PtZrGe [F$\bar{4}$3m, No. 216], under 3 GPa pressure; GLLB-SC; calculated smallest direct gap: 2.288 eV
Al$_3$InPSb$_3$ [R3m, No. 160], under uniaxial strain of -3% in the [11$\bar{2}$0] direction; DD-r²SCANH+SOC; calculated smallest direct gap: 0.879 eV
Be$_2$MgF$_6$ [P$\bar{3}$1m, No. 162]; DD-RSH-CAM; calculated smallest direct gap: 15.56 eV
Ga$_9$NAs$_8$ [P31m, No. 157], (10$\bar{1}$0)-plane biaxial strain: +1.6%; HSE06 hybrid DFT; calculated smallest direct gap: 0.171 eV
Na$_3$Ag$_2$H$_5$ [C2/m, No. 12]; GGA-PBEsol; calculated smallest direct gap: 1.377 eV
ordered GaAs$_{0.75}$Sb$_{0.25}$ [P$\bar{4}$m2, No. 115], cell parameters taken from In$_4$As$_3$Sb; r²SCAN0 (remark: doubtful: the run may have ended in a false, metastable or unconverged electronic or spin state); calculated smallest direct gap: 0.638 eV; vs measured: GaAs0.75Sb0.25 (alloy, F-43m): band gap 1.08 eV (film, 300 K, photoemission)
RuLaNaH$_6$ [F$\bar{4}$3m, No. 216]; GGA-PBEsol; calculated smallest direct gap: 2.382 eV
ZnCuAgSiSe$_4$ [I$\bar{4}$, No. 82], (100)-plane biaxial strain: +1%, cell clamped out of plane; HSE12; calculated smallest direct gap: 1.755 eV; energy relative to the unstrained cell: 1.837 meV/atom; mean in-plane stress, positive in tension: 1.259 GPa
Ga$_2$O$_3$ [R$\bar{3}$, No. 148], under 6 GPa pressure; HSE06 hybrid DFT; calculated smallest direct gap: 5.111 eV; vs measured: Ga2O3 (β, C2/m) at ambient pressure: smallest direct gap 4.9 eV (ARPES)
CuZn2GaTe4 [I-42m], +1.6% biaxial strain in the (100) plane; GGA-PBEsol; calculated smallest direct gap: 0.575 eV
Hf2N2S [P-3m1]; HSE06 hybrid DFT; calculated smallest direct gap: 3.027 eV
2H-CuScO$_2$ [P6$_3$/mmc, No. 194]; HSE06 hybrid DFT; calculated smallest direct gap: 3.898 eV; vs measured: CuScO2 (3-layer polytype, R-3m): optical gap 3.88 eV (powder, UV-vis absorption spectra)
NbLaBa$_2$O$_6$ [R$\bar{3}$, No. 148]; GGA-PBEsol; calculated smallest direct gap: 3.307 eV
15R-SiC, +1.6% strain along the [11$\bar{2}$0] axis, no transverse cell relaxation; r2SCAN meta-GGA; calculated smallest direct gap: 3.647 eV; vs measured: unstrained SiC (cubic, F-43m): smallest direct gap 6.0 eV (300 K)
Zn$_3$S$_2$Te [I$\bar{4}$m2, No. 119]; DD-RSH-CAM; calculated smallest direct gap: 2.475 eV
Cs$_2$FCl [R$\bar{3}$m, No. 166]; DFT-LDA; calculated smallest direct gap: 5.160 eV
T2-Al$_2$MgC$_2$ [P$\bar{3}$m1, No. 164]; TASK; calculated smallest direct gap: 3.876 eV
2H-SnS$_2$, under uniaxial strain of +0.8% in the [11$\bar{2}$0] direction; HSE06+D3(BJ); calculated smallest direct gap: 2.849 eV; energy relative to the unstrained cell: 0.558 meV/atom; uniaxial stress, positive in tension: 1.034 GPa; vs measured: unstrained SnS2 (P-3m1): smallest direct gap 2.88 eV (optical measurement)
PtZrHfSe$_6$ [P3m1, No. 156]; HSE06+D3(BJ); calculated smallest direct gap: 1.462 eV
Zn$_2$HgMg$_2$O$_5$ [R3m, No. 160], under 12 GPa pressure; HSE06 hybrid DFT; calculated smallest direct gap: 1.302 eV
BiLi$_2$NaI$_6$ [R3, No. 146], (0001)-plane biaxial strain: -1.5%; HSE06 hybrid DFT; calculated smallest direct gap: 3.506 eV
ScAl$_3$O$_6$ [R$\bar{3}$, No. 148]; HSE06 hybrid DFT; calculated smallest direct gap: 6.281 eV
tetragonal BaO2 [I4/mmm], -3% biaxial strain in the (110) plane; HSEsol; calculated smallest direct gap: 3.562 eV
NaCaCdP [F-43m]; HSE06 hybrid DFT; calculated smallest direct gap: 0.161 eV
Al$_2$InPAs$_2$ [Cm, No. 8]; DFT-LDA; calculated smallest direct gap: 1.123 eV
KLiSO$_4$ [I$\bar{4}$, No. 82], cell parameters taken from LiAgSO$_4$; HSE06 hybrid DFT; calculated smallest direct gap: 7.673 eV
ordered Cd$_{0.25}$Zn$_{0.75}$S [R3m, No. 160], under 6 GPa pressure; DD-r²SCANH; calculated smallest direct gap: 3.450 eV; vs measured: Cd0.25Zn0.75S (alloy, P63mc): band gap 3.2 eV (film, optical absorption)
ordered Al$_{0.8}$Ga$_{0.2}$N [Immm, No. 71], (001)-plane biaxial strain: -2.4%; HSE06 hybrid DFT; calculated smallest direct gap: 4.666 eV
ordered Mg$_{0.5}$Zn$_{0.5}$O [C2/m, No. 12], under uniaxial strain of -2% in the [010] direction; HSE06 hybrid DFT; calculated smallest direct gap: 4.338 eV; vs measured: Mg0.5Zn0.5O (alloy, P63mc): band gap 4.5 eV (film)
SnO2 [I-4]; HSE06 hybrid DFT; calculated smallest direct gap: 4.004 eV; vs measured: SnO2 (P42/mnm): band gap 3.6 eV (300 K, optical)
NaLaPbSeTe$_2$ [Cmcm, No. 63]; HSE06 hybrid DFT; calculated smallest direct gap: 1.941 eV
Ga$_4$Pb$_3$CaO$_{10}$ [P1, No. 1]; evGW@r²SCAN; calculated smallest direct gap: 3.207 eV